Calculated properties

| crystal | symmetry | expt. | theory | V/N [Å³ per atom] |
|---|---|---|---|---|
| HoCoNi₂B₂ | Cmmm | - | LDA | 10 |
| Ti₂FeSb₂ | P6̄m2 | - | r2SCAN | 19 |
| WB | Fm-3m | WB (I41/amd): volume 10.27 Å³/atom (diffraction) | r2SCAN | 11 |
| Sc3InO | P63/mmc | - | r2SCAN | 18 |
| Lu₂Ti₄Ga₃N₃ | Cmcm | - | PBEsol | 14 |
| Ti₅SnN | C2/m | - | r2SCAN | 16 |
| LaBN2 | P-1 | volume 12.64 Å³/atom (diffraction) | r2SCAN | 13 |
| Lu2Hf4Ga3N3 | Cmcm | - | r2SCAN | 16 |
| Hf₅ZnB₈ | R3̄m | - | r2SCAN | 11 |
| ZrWSi | Pnma | - | r2SCAN | 17 |
| Hf₃CN | R3m | - | r2SCAN+rVV10 | 14 |
| Zr₃ReOsSi₂ | I4₁md | - | r2SCAN | 17 |
| YRu₂Si₂ | I4/mmm | - | r2SCAN | 17 |
| Ru₄Be₃Si | P4/mmm | - | r2SCAN | 11 |
| CaZnHf₂O₆ | R3̄ | - | r2SCAN | 12 |
| β-Si₃N₄ | - | volume 10.39 Å³/atom (200 K, diffraction) | r2SCAN+rVV10 | 10 |
| La₃Ta₂N₆ | I4/mmm | volume 15.38 Å³/atom (293 K, diffraction) | r2SCAN | 15 |
| CaTi₃N₄ | R3̄m | - | r2SCAN | 10 |
| Ti₃Ge | Pm3̄m | - | r2SCAN | 16 |
| alpha-NaFeO2-type SrHfN₂ | - | - | r2SCAN | 14 |
| Nb₆Ga₃N₂ | P6₃/mcm | - | r2SCAN | 15 |
| Ba4PbTi2SnO12 | P4/mmm | - | r2SCAN | 14 |
| Mn₇C₃ | Pnma | volume 9.46 Å³/atom (298 K, diffraction) | r2SCAN | 10 |
| NaCdZnAlS4 | I-4 | - | r2SCAN | 22 |
| CaHfN₂ | R3̄m | - | PBEsol | 13 |
| SrCu2SiS4 | P3121 | - | r2SCAN | 20 |
| InVO₄-I | - | InVO4 (Cmcm): volume 13.53 Å³/atom (diffraction) | r2SCAN | 14 |
| CaBe₂N₂ | I4/mcm | volume 10.64 Å³/atom (diffraction) | PBEsol | 10 |
| In₃Sn₄O₁₂ | R3 | - | r2SCAN | 12 |
| ZnIn₂SnN₄ | Pmn2₁ | - | r2SCAN | 15 |
| Co₂BeSi | Fm3̄m | - | r2SCAN | 9 |
| Nd₂PtSi₃ | P6₂22 | - | r2SCAN | 21 |